Within DFT (PBE), BaSrHfSnO₆ [P4/n] is found to have a mean atomic volume of 14.3 Å³/atom.

HfTi₈ [Amm2] ((001)-plane biaxial strain: -1%) was studied in DFT (PBEsol), where its mean atomic volume equals 16.7 Å³/atom.

Within PET-OMat-S (machine-learned potential), Ga₃AlP₄ [Amm2] is found to have a mean atomic volume of 20.9 Å³/atom.

Within DFT (PBE), BaSrDyTaO6 [F-43m] is found to have a mean atomic volume of 15.3 Å³/atom.

Within DFT (PBE), LiCoPO4 [R-3] (remark: not the ground state) is found to have a mean atomic volume of 11.5 Å³/atom. When LiCoPO4 (Pnma) is measured, the volume is 10.16 Å³/atom (298 K, diffraction).

InGa₄AlN₆ [P3m1] was studied in SevenNet-l3i5 (machine-learned potential), where its mean atomic volume equals 12.2 Å³/atom.

Co₃NiSi₈ [Pm3̄m] ((110)-plane biaxial strain: -3%) was studied in GFN1-xTB (tight binding), where its mean atomic volume equals 13.5 Å³/atom.

Within DFT (PBEsol), Tl₂TiF₆ [P3̄m1] is found to have a mean atomic volume of 15.9 Å³/atom.

Within PET-OMAD-S (machine-learned potential), Ga₂AsSb [P3m1] ((0001)-plane biaxial strain: +3%) is found to have a mean atomic volume of 26.8 Å³/atom.

B2 AuZn was studied in SevenNet-l3i5 (machine-learned potential), where its mean atomic volume equals 16.3 Å³/atom. In the lab, it shows a volume of 15.58 Å³/atom (diffraction).

La₂In₃Sn₂Pb [Pmmm] was studied in DFT (PBE), where its mean atomic volume equals 28.0 Å³/atom.

Within MACE-MPA-0 (machine-learned potential), Hf₂Zr₂C₃N [R3m] (uniaxial strain ε = -0.75% along [0001]) is found to have a mean atomic volume of 12.6 Å³/atom.

RbKCd₂F₆ [Fm3̄m] was studied in DFT (PBEsol), where its mean atomic volume equals 17.0 Å³/atom.

Ga2S3 [Imm2] was studied in DFT-LDA, where its mean atomic volume equals 20.4 Å³/atom. Experimentally, Ga2S3 (Cc) has a volume of 21.34 Å³/atom (294 K, diffraction).

Within PET-OMat-S (machine-learned potential), Na₅Cl₄Br [R3̄m] ((0001)-plane biaxial strain: -2.25%) is found to have a mean atomic volume of 23.3 Å³/atom.

Within DFT-LDA, hexagonal lanthanum oxysulphide ((112̄0)-plane biaxial strain: -1.2%) is found to have a mean atomic volume of 18.6 Å³/atom. In the lab, unstrained La2O2S (P-3m1) shows a volume of 19.70 Å³/atom (diffraction).